The (010) surface plane of monoclinic Cu2GeS3 (Cc) (t_film = 16.7 Å) was studied in HSEsol, where its calculated minimum direct band gap equals 1.476 eV. Experimentally, bulk Cu2GeS3 (Cc) has a band gap of 1.59 eV (exciton photoluminescence). The (11-20) surface plane of rhombohedral TiTaC2 (R-3m) (t_film = 7.7 Å) was studied in DFT (PBEsol), where its E_vac − EF equals 4.00 eV.